DFT results

Calculations on In2PAs (R-3m) with vdW-DF yield a theoretical energy gap of 0.00 eV. When RbF (rock salt, Fm-3m) at ambient pressure is measured, the band gap is 10.3 eV (mostly low-temperature values). With HSE06@PBE, we obtain for rock-salt rubidium fluoride (Fm-3m) (P = 1 GPa) a theoretical energy gap of 7.95 eV. As measured, MgSnN2 (alloy, Fm-3m) has a band gap of 2.3 eV. Calculations on MgSnN2 (magnesium tin nitride) (R-3m) with HSE06@PBE yield a theoretical energy gap of 3.00 eV. Calculations on HfGeO4 (hafnium germanate) (Cmmm) with DFT-PBEsol (remark: doubtful) yield a theoretical energy gap of 1.58 eV. Experimentally, ScPdSb (F-43m) at ambient pressure has a band gap of 0.23 eV. Calculations on half-Heusler ScPdSb (P = 1.5 GPa) with DFT-PBEsol yield a theoretical energy gap of 0.29 eV. Calculations on Zn3STe2 (I-4m2) with DFT (r2SCAN) yield a theoretical energy gap of 1.62 eV. Experimentally, unstrained SiC (2H, P63mc) has a band gap of 3.3 eV (298 K, indirect, approximate). With GW (G₀W₀@PBE), we obtain for wurtzite carborundum (under biaxial strain of -2.25% in the (10-10) plane) a theoretical energy gap of 3.06 eV. Calculations on NaNbN2 (R-3m) with SCAN yield a theoretical energy gap of 1.38 eV. With WC, we obtain for AgCuRu (P3m1) (at the lattice parameters of AgCuAl) a theoretical energy gap of 0.00 eV. Measurements on unstrained BN (zincblende, F-43m) find a band gap of 6.36 eV (298 K). Calculations on BN (boron nitride) (F-43m) (+3.6% [001] uniaxial strain) with HSE06@PBE yield a theoretical energy gap of 5.47 eV. With WC, we obtain for TaWMoRu (F-43m) a theoretical energy gap of 0.00 eV. Measurements on unstrained BP (zincblende, F-43m) find a band gap of 2.1 eV (300 K). Calculations on zinc-blende boron monophosphide (under biaxial strain of -1.5% in the (001) plane) with WC yield a theoretical energy gap of 0.99 eV.